First-principles data

* FeAg [P4/mmm, tetragonal]: EAM (force field) volume 15 Å³ per atom
* CsSc3Au2Te6 [C2/m], +0.75% uniaxial strain along [010]: DFT-LDA volume 29 Å³ per atom
* FeTaO4 [Cmm2, orthorhombic]: r2SCAN meta-GGA (remark: not the ground state) volume 11 Å³ per atom
* PbZnSeTe [R3m, rhombohedral]: GGA-PBEsol volume 33 Å³ per atom
* zincblende HfC, under uniaxial strain of +1.5% in the [001] direction: GGA-PBEsol volume 16 Å³ per atom
* paraelectric LiNbO3 [R-3c, rhombohedral], under uniaxial strain of +2% in the [1-100] direction: GGA-PBEsol volume 11 Å³ per atom; vs expt.: unstrained LiNbO3 (R-3c): volume = 10.29 Å³/atom (diffraction)
* Y2TaNbO8 [C222], at 3 GPa: GGA-PBE volume 15 Å³ per atom
* ordered Sn0.5Si1.5GeC [Pmm2, orthorhombic], under uniaxial strain of +0.75% in the [010] direction: GGA-PBEsol volume 16 Å³ per atom
* TiCrC2 [R-3m, rhombohedral], (11-20)-plane biaxial strain: +1.6%: GGA-PBEsol volume 9 Å³ per atom
* InGaO3 [R-3, rhombohedral], under uniaxial strain of +0.8% in the [0001] direction: SevenNet-0 (machine-learned potential) volume 12 Å³ per atom; vs expt.: unstrained InGaO3 (P63/mmc): volume = 11.42 Å³/atom (diffraction)
* Pb3SnO4 [Pm, monoclinic], (001)-plane biaxial strain: -1%: DFT-LDA volume 17 Å³ per atom
* BaCdMgTeO6 [F-43m, cubic]: GGA-PBEsol volume 13 Å³ per atom
* ordered Sn0.25Si0.75 [R3m, rhombohedral], under uniaxial strain of +3% in the [0001] direction: CHGNet 0.3.0 (machine-learned potential) volume 24 Å³ per atom
* TaNb4N5 [C2/m], at 10 GPa: GGA-PBEsol volume 10 Å³ per atom
* La2Fe3AuSi4 [P-4m2, tetragonal]: SevenNet-0 (machine-learned potential) (remark: not the ground state) volume 17 Å³ per atom
* TaNiGe2 [I4/mmm, tetragonal]: GGA-PBE volume 15 Å³ per atom
* AuGaAl [R-3m, rhombohedral]: GGA-PBEsol volume 18 Å³ per atom
* TaV2N3 [Cm]: r2SCAN meta-GGA volume 9 Å³ per atom
* IrCoNiSi6 [I4mm, tetragonal], (001)-plane biaxial strain: -3%: GGA-PBE volume 14 Å³ per atom
* A15 Mo3Si: GGA-PBE volume 15 Å³ per atom; vs expt.: volume = 14.64 Å³/atom (diffraction)
* SrPbTi2O6 [P4/mmm, tetragonal], (001)-plane biaxial strain: -2%: DFT-LDA volume 11 Å³ per atom
* Heusler Ni2MnSi: r2SCAN meta-GGA volume 11 Å³ per atom
* RhNi [R-3m, rhombohedral]: rVV10 volume 13 Å³ per atom
* NbP [Pnma, orthorhombic], (100)-plane biaxial strain: +1.2%: GGA-PBEsol volume 16 Å³ per atom